{"compound": "ordered PbS₀.₅Te₀.₅", "space_group": "P4/mmm", "method": "DFT-PBE", "formation energy [eV/atom]": -0.39}
{"compound": "BaMg2", "space_group": "P63/mmc", "method": "DFT-PBEsol", "formation energy [eV/atom]": -0.10, "expt.": "formation enthalpy -6.4 kJ/mol (MgZn2 type (C14), 298 K)"}
{"compound": "ordered CdSe₀.₅Te₀.₅", "space_group": "Pmc2₁", "method": "SCAN", "remark": "doubtful: it includes the strain energy of another functional's geometry", "formation energy [eV/atom]": -0.58}
{"compound": "zirconium tin oxide ZrSn₃O₈", "space_group": "P4̄m2", "method": "DFT-PBE", "formation energy [eV/atom]": -2.04}
{"compound": "Y4Fe3B6", "space_group": "R-3m", "method": "DFT-PBE", "formation energy [eV/atom]": -0.40}
{"compound": "scandium gallium oxide ScGaO₃", "space_group": "Cm", "method": "DFT-PBEsol", "formation energy [eV/atom]": -2.70}
{"compound": "marcasite-type ruthenium diantimonide", "method": "DFT (r2SCAN)", "formation energy [eV/atom]": -0.29, "expt.": "formation enthalpy -50.39 kJ/mol (powder, high-temperature direct synthesis calorimetry)"}
{"compound": "WC-type tantalum monocarbide", "space_group": "P6̄m2", "method": "DFT-PBEsol", "formation energy [eV/atom]": -0.24, "expt.": "TaC (Fm-3m): formation enthalpy -143.6 kJ/mol, or -0.7442 eV/atom (298 K)"}
{"compound": "ordered GaAs₀.₂₅Sb₀.₇₅", "space_group": "P4̄3m", "method": "DFT-PBEsol", "formation energy [eV/atom]": -0.15}
{"compound": "B2 PtMn", "method": "MACE-MPA-0 (machine-learned potential)", "remark": "not the ground state", "formation energy [eV/atom]": -0.38}
{"compound": "KCNTe", "space_group": "Pbcm", "method": "DFT (r2SCAN)", "formation energy [eV/atom]": -0.30}
{"compound": "Mn-Ir-Pt compound Mn₆IrPt", "space_group": "P6̄m2", "method": "DFT (r2SCAN)", "remark": "doubtful: a missing or small moment may come from starting with too little spin, or none", "formation energy [eV/atom]": 0.17}
{"compound": "potassium calcium chloride K₃Ca₂Cl₇", "space_group": "I4/mmm", "method": "DFT (LDA)", "remark": "doubtful: it includes the strain energy of another functional's geometry", "formation energy [eV/atom]": -2.45}
{"compound": "C1 Mo2 N4 Nb3", "space_group": "Amm2", "method": "RPBE", "formation energy [eV/atom]": -0.67}
{"compound": "CoPdGe2", "space_group": "P21", "method": "revPBE", "remark": "doubtful: it includes the strain energy of another functional's geometry", "formation energy [eV/atom]": -0.16}
{"compound": "WVSe4", "space_group": "Cmmm", "method": "DFT (LDA)", "remark": "doubtful: it includes the strain energy of another functional's geometry", "formation energy [eV/atom]": -0.30}
{"compound": "YTaO₄ (yttrium tantalate)", "space_group": "P4̄m2", "method": "DFT-PBEsol", "formation energy [eV/atom]": -3.14, "expt.": "YTaO4 (M' monoclinic, P2/c): formation enthalpy -2067 kJ/mol (powder, 298 K, oxide melt solution calorimetry with literature oxide enthalpies)"}
{"compound": "L12 PdNi3", "space_group": "Pm-3m", "method": "PET-OMat-S (machine-learned potential)", "formation energy [eV/atom]": 0.03}
{"compound": "copper vanadium selenide CuV₂Se₄", "space_group": "Fd3̄m", "method": "DFT-PBEsol", "remark": "not the ground state; doubtful: it includes the strain energy of another functional's geometry", "formation energy [eV/atom]": -0.55}
{"compound": "ordered Al₀.₁₂₅Ga₀.₈₇₅P", "space_group": "P6̄m2", "method": "PET-MAD-S 1.6 (machine-learned potential)", "remark": "doubtful: it includes the strain energy of another functional's geometry", "formation energy [eV/atom]": -0.03}
{"compound": "D022 NbGa₃", "method": "DFT-PBEsol", "formation energy [eV/atom]": -0.38}
{"compound": "sodium platinum boride NaPt₃B", "space_group": "P6/mmm", "method": "DFT-PBE", "formation energy [eV/atom]": -0.43}
{"compound": "hexagonal GST-147", "method": "DFT-PBEsol", "remark": "doubtful: it includes the strain energy of another functional's geometry", "formation energy [eV/atom]": -0.11, "expt.": "formation enthalpy -135.32 kJ/mol (layered tetradymite-like, 298 K, silver-saturated, extrapolated from 455-505 K, EMF of galvanic cells)"}
{"compound": "As1 Cu1 Se2", "space_group": "I4̄2d", "method": "DFT-PBE", "remark": "doubtful: it includes the strain energy of another functional's geometry", "formation energy [eV/atom]": 0.01, "expt.": "As1 Cu1 Se2 (phase not stated): formation enthalpy -73.8 kJ/mol (298 K, EMF)"}